Simulation summary

| Crystal | Symmetry | System | measured | Theory | Remark | Result |
|---|---|---|---|---|---|---|
| Hg1 Mg5 S4 Se2 | P3m1, no. 156 | -4.5% biaxial (11-20) strain at constant perpendicular cell length | - | MGGAC | - | calculated E_g^dir 2.393 eV |
| As1 B2 P1 | R3m, no. 160 | +2.4% biaxial (10-10) strain at constant perpendicular cell length | - | HSE | - | calculated E_g^dir 3.446 eV; hole eff. mass (directional harmonic avg.) 0.254 m0 |
| La1 O6 Pt1 Sb1 | P312, no. 149 | -2.4% biaxial (10-10) strain at constant perpendicular cell length | - | HSE | - | calculated E_g^dir 4.453 eV; ΔE vs. the undeformed cell 18.35 meV/atom; average of the two in-plane principal stresses (tension taken as positive) -8.825 GPa |
| C4H9N5 | C2/c, no. 15 | ε_biax = -1.5% in the (001) plane | - | HSE06+D3 | - | calculated E_g^dir 6.968 eV; ΔE vs. the undeformed cell 0.627 meV/atom; average of the two in-plane principal stresses (tension taken as positive) -0.550 GPa |
| Ba2ScNbO6 | Amm2 | -1.5% biaxial strain in the (010) plane | - | GGA-PBEsol | - | calculated E_g^dir 1.267 eV |
| ordered Hf0.75Ti0.25S2 | - | sheet, biaxial strain ε_∥ = +3% | - | HISS | - | calculated E_g^dir 2.260 eV |
| Pb2AlTaO6 | P4/mmm | - | - | r2SCAN+SOC | - | calculated E_g^dir 1.822 eV |
| YVO4 | I41/amd | - | band gap = 3.8 eV (zircon, single crystal, optical absorption and reflectance) | DD-r2SCANH | - | calculated E_g^dir 5.338 eV |
| Cu1 S1 Te1 Y1 | R-3m, no. 166 | - | - | HSE | - | calculated E_g^dir 2.177 eV |
| ordered Zn0.375Hg0.625Se0.5Te0.5 | Cm, no. 8 | ordered P1 structure with 58% unlike-atom pairs | - | HSE | - | calculated E_g^dir 0.180 eV |
| Bi1 C3 Lu1 N6 | R3, no. 146 | ε_biax = -1% in the (0001) plane | - | HSE | - | calculated E_g^dir 3.999 eV; ΔE vs. the undeformed cell 1.115 meV/atom; average of the two in-plane principal stresses (tension taken as positive) -0.870 GPa |
| C18H12N4 | P-1 | - | - | r2SCAN+D3(BJ)-ATM | - | calculated E_g^dir 1.669 eV |
| Anh-B (Mg14Si5O24) | - | - | - | HSE | - | calculated E_g^dir 6.774 eV |
| CdHgSSe | P3m1 | -2.4% biaxial strain in the (0001) plane, other dimensions held | - | PBEsol+D3(BJ) | doubtful: the gap is so narrow that the bands may be crossed or inverted | calculated E_g^dir 0.045 eV |
| ordered In0.6Al0.4P0.4Sb0.6 | R3m, no. 160 | - | - | HSE | - | calculated E_g^dir 0.321 eV |
| H1 Lu1 O1 Se1 | P21/m, no. 11 | - | - | GGA-PBEsol | - | calculated E_g^dir 2.618 eV |
| Cu2AlGaSSe3 | P1 | - | - | MN15-L | - | calculated E_g^dir 1.561 eV |
| Al1 Cd1 Cu1 Se3 | Cm, no. 8 | - | - | B3LYP | - | calculated E_g^dir 1.711 eV |
| orthorhombic Bi2Se3 | Pnma, no. 62 | -0.75% axial strain in the [010] direction | unstrained Bi2Se3 (tetradymite, R-3m): band gap = 0.27 eV (298 K) | HSE | - | calculated E_g^dir 1.535 eV |
| ordered Al0.75Ga0.25SF | P3m1, no. 156 | - | - | HSEsol | - | calculated E_g^dir 4.974 eV; hole eff. mass (directional harmonic avg.) 2.007 m0 |
| Ga1 In1 Mg1 O4 | R3m, no. 160 | - | - | HSE | - | calculated E_g^dir 3.910 eV |
| Al2 S2 Se1 Te1 Zn1 | P1, no. 1 | at the lattice parameters of ZnGa2S2TeSe | - | HSE | - | calculated E_g^dir 3.176 eV; median of the energy distribution of optical transitions 6.809 eV |
| Hf2 Se7 Sr3 | I4/mmm, no. 139 | - | - | TASK | - | calculated E_g^dir 1.504 eV |
| C1 Si1 | P3m1, no. 156 | +2% biaxial (11-20) strain at constant perpendicular cell length | unstrained C1 Si1 (3C, F-43m): smallest direct gap = 6.0 eV (298 K) | evGW0@r2SCAN | - | calculated E_g^dir 3.937 eV |
| ZrSi5N8 | I-4 | - | - | GFN1-xTB (tight binding) | - | calculated E_g^dir 1.896 eV |
| Cd1 Ga1 P1 Se1 | R3m, no. 160 | - | - | HSE | - | calculated E_g^dir 1.527 eV |
| In2 O4 Sr1 | Ama2, no. 40 | ε_biax = +0.75% in the (001) plane | unstrained In2 O4 Sr1 (orthorhombic, Pnma): band gap = 3.8 eV (powder, UV-vis diffuse reflectance) | HSEsol | - | calculated E_g^dir 2.712 eV |
| Al2 Te3 | I41md, no. 109 | at the lattice parameters of Ga2Te3 | unstrained Al2 Te3 (hexagonal, P63mc): band gap = 2.3 eV | HSE | - | calculated E_g^dir 2.600 eV |
| Rb3RhH6 | Fm-3m | - | - | HSE | - | calculated E_g^dir 4.556 eV |
| F1 In1 N1 | C2/m, no. 12 | - | - | LDA | - | calculated E_g^dir 1.798 eV |
| C28H18P6 | P-1, no. 2 | - | - | HSE06+D3 | - | calculated E_g^dir 1.915 eV |
| ScAl6BAs8 | P3m1 | - | - | HISS+SOC | - | calculated E_g^dir 0.980 eV |